{"compound": "Ru2LaKO6", "space_group": "P4/mmm", "method": "GGA-PBEsol", "remark": "doubtful: it includes the strain energy of another functional's geometry", "formation energy from the elements [eV per atom]": -1.79}
{"compound": "AlGaN2", "space_group": "Pmc21", "method": "GGA-PBEsol", "formation energy from the elements [eV per atom]": -1.07}
{"compound": "AlZrC2", "space_group": "P4/mmm", "method": "GGA-PBEsol", "remark": "doubtful: it includes the strain energy of another functional's geometry", "formation energy from the elements [eV per atom]": 0.00}
{"compound": "Sn3SiGe4", "space_group": "P3m1", "method": "PET-OMat-S (machine-learned potential)", "formation energy from the elements [eV per atom]": 0.07}
{"compound": "ZnCd2SeTe2", "space_group": "Imm2", "method": "PET-OMat-S (machine-learned potential)", "formation energy from the elements [eV per atom]": -0.50}
{"compound": "Nb3ZrSi4", "space_group": "Pm", "method": "LDA", "formation energy from the elements [eV per atom]": -0.72}
{"compound": "tr6-CaSi2", "method": "SevenNet-0 (machine-learned potential)", "formation energy from the elements [eV per atom]": -0.39, "experiment": "formation enthalpy -113.4 kJ/mol (6-layer polytype, powder, 298 K, Knudsen effusion mass spectrometry and microbalance)"}
{"compound": "TlCuTiN2", "space_group": "P-4m2", "method": "GGA-PBEsol", "formation energy from the elements [eV per atom]": -0.35}
{"compound": "Sn3PbO4", "space_group": "Cm", "method": "SevenNet-0 (machine-learned potential)", "remark": "doubtful: it includes the strain energy of another functional's geometry", "formation energy from the elements [eV per atom]": -1.18}
{"compound": "NaS", "space_group": "F-43m", "method": "GGA-PBE", "formation energy from the elements [eV per atom]": -0.10, "experiment": "Na2S2 (P-62m): formation enthalpy -94.9 kcal/mol (298 K)"}
{"compound": "Ti2ZrNbSi4", "space_group": "Pm", "method": "r2SCAN+rVV10", "remark": "doubtful: it includes the strain energy of another functional's geometry", "formation energy from the elements [eV per atom]": -0.80}
{"compound": "Li4BaEu2Pb8", "space_group": "C2/m", "method": "PBE+U", "formation energy from the elements [eV per atom]": -0.36}